First-principles data

When Ru5Co3Ni2 (Cmmm) is calculated with MACE-MPA-0 (machine-learned potential), the atomic volume is 12.4 A^3/atom. When Gd3Ni13C2 (P6/mmm) is calculated with PBE+U, the atomic volume is 12.9 A^3/atom. We ran PET-MAD-S 1.6 (machine-learned potential) on MoSiC2 (P3m1) (at 16 GPa) and found that its atomic volume is 10.7 A^3/atom. As measured, MgO (Fm-3m) has a volume of 9.34 Å³/atom (diffraction). We ran PBEsol on wurtzite MgO (P63mc) and found that its atomic volume is 11.8 A^3/atom. We ran PBE+D3(BJ) on V2Pt2SSe7 (P3m1) and found that its atomic volume is 19.7 A^3/atom. When InGaPAs (P3m1) is calculated with PBE, the atomic volume is 25.1 A^3/atom. We ran PET-OMat-S (machine-learned potential) on ordered Sn1.5Si1.5N4 (Pm) (+1.2% biaxial strain in the (010) plane) and found that its atomic volume is 13.8 A^3/atom. We ran MACE-MPA-0 (machine-learned potential) on V3Mn3Si2 (Pm) and found that its atomic volume is 11.9 A^3/atom. When TiV3O8 (Cmmm) is calculated with PBE, the atomic volume is 10.2 A^3/atom. When NbCo2Pt (P4/mmm) (+2% uniaxial strain along [110]) is calculated with PBEsol, the atomic volume is 13.0 A^3/atom. In experiments on LaZn (Pm-3m), the volume is 26.37 Å³/atom (diffraction). When LaZn (Pm-3m) is calculated with PET-MAD-S 1.6 (machine-learned potential), the atomic volume is 26.2 A^3/atom. When SnTaS4 (P3m1) is calculated with PBE+D3(BJ), the atomic volume is 20.7 A^3/atom. As measured, NiFe (P4/mmm) has a volume of 11.49 Å³/atom (diffraction). When NiFe (Pm-3m) is calculated with MEAM (force field), the atomic volume is 11.6 A^3/atom. We ran PBE on NbNiSi (F-43m) (-0.75% biaxial strain in the (111) plane) and found that its atomic volume is 15.1 A^3/atom. As measured, unstrained InGaO3 (P63/mmc) has a volume of 11.42 Å³/atom (diffraction). When InGaO3 (Cm) (-1% uniaxial strain along [010]) is calculated with SevenNet-0 (machine-learned potential), the atomic volume is 12.7 A^3/atom. When In8P3As5 (Pm) (-2% biaxial strain in the (001) plane) is calculated with r²SCAN, the atomic volume is 26.6 A^3/atom.